First-principles data

## trigonal Si₂C (No. 164)
PET-OMAD-S (machine-learned potential) results
ΔEf: 1.0 eV per atom

## monoclinic SnGe₂SiO₈ (No. 12)
r2SCAN results
hole eff. mass (directional harmonic avg.): 1.387 mₑ

## monoclinic Mn₅TiO₈ (No. 12)
PBE+U results
maximum atom-resolved spin moment: 4.500 Bohr magnetons

## monoclinic FeRuTe₂Se₂ (No. 10), +0.5% biaxial strain in the (100) plane
PBE results
remark: doubtful
distance from iron to the furthest atom in its first coordination sphere: 2.532 Å
εzz (z normal to the (100) plane): -0.362 %

## YAgGe (P-62m)
PBEsol results
near-Fermi-level density of states (DOS, window half-width ≈ 0.2 eV): 0.147 states/eV per atom
Hill-averaged shear modulus GH: 57.81 GPa
Young's modulus E in the Hill approximation: 144.5 GPa
elastic constant C11: 162.4 GPa
elastic constant C12: 53.50 GPa
elastic constant C13: 68.48 GPa

## cubic ReMgSr₂S₆ (No. 225), started as Fm-3m
PBE results
near-Fermi-level density of states (DOS, window half-width ≈ 0.2 eV): 0.668 states/eV per atom

## B11 CuTi, at 3 GPa
PBE results
lowest Γ-point phonon frequency excluding acoustic modes (imaginary reported as negative): 179.3 cm-1

## cubic SnCoRhMn (No. 216), at 15 GPa
PBEsol results
remark: doubtful
near-Fermi-level density of states (DOS, window half-width ≈ 0.2 eV): 0.281 states/eV per atom
degree of spin polarisation around EF: 69.56 %

## Cu6InSn (P4/mmm), +0.5% biaxial strain in the (001) plane
PBE results
remark: doubtful
energy relative to the unstrained structure: 0.307 meV atom⁻¹

## tetragonal AlGaO₃ (No. 140)
HSEsol results
calculated lowest direct bandgap: 1.912 eV
experimental value: AlGaO3 (alloy, R-3c): band gap 6.45 eV (film, XPS energy-loss onset)

## Ti2CoAl3 (Pmm2)
LDA results
remark: doubtful: it includes the strain energy of another functional's geometry
ΔEf: -0.4 eV per atom

## B20 RuGe (No. 198)
PET-OMat-S (machine-learned potential) results
average volume per atom: 15 A^3/atom

## tetragonal AlInPBr (No. 99)
rev-vdW-DF2 results
ΔEf: -0.3 eV per atom

## tetragonal Ni₉PtFe₂ (No. 123)
PW91 results
calculated energy band gap: 0.0 eV

## trigonal HfSi₂C₃ (No. 156)
rVV10 results
near-Fermi-level density of states (DOS, window half-width ≈ 0.2 eV): 0.301 states/eV per atom

## rhombohedral GaBP₂ (No. 160), at 4.5 GPa
PBE+D3(BJ) results
calculated energy band gap: 0.3 eV